GGA-PBEsol predicts that W$_2$Ti$_2$CuAl$_3$ (P4mm) has a lowest q = 0 optical phonon frequency ν$_{opt}$ (minus sign if imaginary) of 96.70 1/cm.
HISS predicts that MgScAgNi (F-43m) has a bulk modulus K of 88 GPa.
r²SCAN predicts that Ta2Nb2Ru (I4/mmm) has a lattice parameter along the a axis of 3.216 Å, a unit-cell parameter c of 16.40 Å, a mass per unit volume of 12.70 g cm⁻³, an average nearest-neighbor distance of 2.781 Å and a mean interatomic distance between ruthenium and its 8 nearest neighbouring atoms of 2.771 Å.
r²SCAN gives WN (Pnma) (remark: without LO-TO splitting) a highest phonon wavenumber at q = 0 (without LO–TO splitting) of 639 1/cm.
HSE06+BSE gives ilmenite-type MnNiO3 (R-3) an E$_b$ (lowest direct exciton) of 0.962 eV and a lowest dipole-allowed exciton energy of 2.519 eV.
r2SCAN+D3(BJ) predicts that Hf2SnS2Se4 (P3m1) (-2% uniaxial strain along [11-20]) has an average strain perpendicular to the loading direction of 0.409 %.
r²SCAN predicts that Ta$_4$GaC$_2$As (P$\bar{6}$m2) has a phonon contribution to the basal-plane electrical resistivity at 300 K of 14.43 micro-ohm cm, a phonon-limited resistivity along the c axis at 300 K of 64.57 micro-ohm cm, a λ$_{ep}$ of 0.366 and a 300 K electron mean free path of 8.364 nm.
GGA-PBEsol predicts that Cu$_2$SiS$_3$ (Imm2) (biaxial ε$_∥$ = -0.75%, (010) plane) has a total energy per atom referenced to zero strain of 1.007 meV/atom and a mean in-plane stress (negative in compression) of -1.266 GPa.
M11 gives TlSb$_2$O$_4$Br (P4/mmm) a calculated E$_g$ of 6.37 eV.
PBEsol+SOC predicts that SnSiGe2 (P3m1) has a density of states within about 0.2 eV of the Fermi energy of 0.105 states/eV per atom.
MACE-MPA-0 (machine-learned potential) gives InGa$_5$B$_2$P$_8$ (R3m) a bulk modulus K of 80 GPa.
r²SCAN gives HfNi$_2$P$_2$ (I4/mmm) a mass per unit volume of 9.360 g cm⁻³, an average nearest-neighbor distance of 2.337 Å, a lattice parameter along the a axis of 3.673 Å, a unit-cell parameter c of 9.408 Å and a ⟨d⟩ from the Hf site to its 16 NNs of 2.904 Å.
LDA gives Rb$_2$NaRhI$_5$Br (Cm) a ΔE$_f$ of -1.28 eV/atom.
PET-OMAD-S (machine-learned potential) gives Pt6CdAg3 (Pm) (+2.25% biaxial strain in the (010) plane, other dimensions held) a lowest q = 0 optical phonon frequency ν$_{opt}$ (minus sign if imaginary) of 28.59 1/cm.
rVV10 gives Al$_2$Se$_5$ (C2/m) (uniaxial strain ∥ [010]: -1%) a total energy per atom referenced to zero strain of 0.658 meV/atom and a tension-positive uniaxial stress of -0.825 GPa.
LDA gives YGa$_2$AlN$_4$ (Pm) a calculated minimum direct band gap of 1.946 eV.
r²SCAN gives Ga$_3$BP$_4$ (P$\bar{4}$m2) (biaxial ε$_∥$ = +0.75%, (001) plane) a lowest q = 0 optical phonon frequency ν$_{opt}$ (minus sign if imaginary) of 95.89 1/cm.
LDA gives ordered Sn$_{0.1}$Ge$_{0.3}$Si$_{0.6}$ (I$\bar{4}$m2) a mean atomic volume of 21.4 A^3/atom.
LDA gives wurtzite MgTe (P63mc) (-1% uniaxial strain along [11-20]) a total energy per atom referenced to zero strain of 0.343 meV/atom and a tension-positive uniaxial stress of -0.341 GPa.
GGA-PBEsol predicts that TaPt$_2$ (Cmcm) has a density of states within about 0.2 eV of the Fermi energy of 0.445 states/eV per atom.
GGA-PBEsol gives Ta3N2S (P63/mmc) (remark: without LO-TO splitting) a highest phonon wavenumber at q = 0 (without LO–TO splitting) of 552 1/cm.
evGW0@r2SCAN gives AlB2N3 (P3m1) (+2% biaxial strain in the (11-20) plane, other dimensions held) a calculated minimum direct band gap of 6.020 eV.
r²SCAN predicts that YZn$_2$Ga$_2$ (I4/mmm) (under an applied pressure of 4.5 GPa) has a lowest q = 0 optical phonon frequency ν$_{opt}$ (minus sign if imaginary) of 85.35 1/cm.
TM gives HfCoNiGa (Imm2) (remark: doubtful: the cells may be in different spin or electronic states, so their differences needn't come from the stated change) a density of states within about 0.4 eV of the Fermi energy of 0.810 states/eV per atom.
HSE06 predicts that MgY2ZrN4 (I-42m) has a ΔE$_f$ of -1.39 eV/atom.
MACE-MPA-0 (machine-learned potential) gives Zr$_3$Ga (Pm$\bar{3}$n) a lowest q = 0 optical phonon frequency ν$_{opt}$ (minus sign if imaginary) of 84.07 1/cm.
HSE06 gives FeSi-type RuGe a calculated minimum direct band gap of 0.728 eV. Measurements on RuGe (P213) find a band gap of 0.15 eV (B20 cubic, ceramic, electrical resistivity).
HISS gives beta-WB (Cmcm) (uniaxial strain ∥ [010]: -2.4%) (remark: without LO-TO splitting) a highest phonon wavenumber at q = 0 (without LO–TO splitting) of 669 1/cm.
LDA predicts that BeCdGe2As4 (I-4) has a m$_e$* of 0.20 m₀.
GGA-PBEsol gives Sc2HfC2 (Immm) a density of states within about 0.2 eV of the Fermi energy of 0.432 states/eV per atom, a G$_{VRH}$ of 100.7 GPa, an aggregate Young's modulus Y (VRH) of 243.7 GPa, a Voigt-Reuss-Hill Poisson ratio ν$_{VRH}$ of 0.210, a longitudinal sound velocity v$_l$ (polycrystalline) of 6.494 km s⁻¹ and a transverse acoustic velocity v$_T$ in polycrystalline form of 3.935 km s⁻¹.
N12 gives NaBiS$_2$ (I4$_1$/amd) (remark: without LO-TO splitting) a highest phonon wavenumber at q = 0 (without LO–TO splitting) of 229 1/cm.
PET-OMat-S (machine-learned potential) predicts that BeMg$_3$SeS$_3$ (Cm) has a mean atomic volume of 21.7 A^3/atom.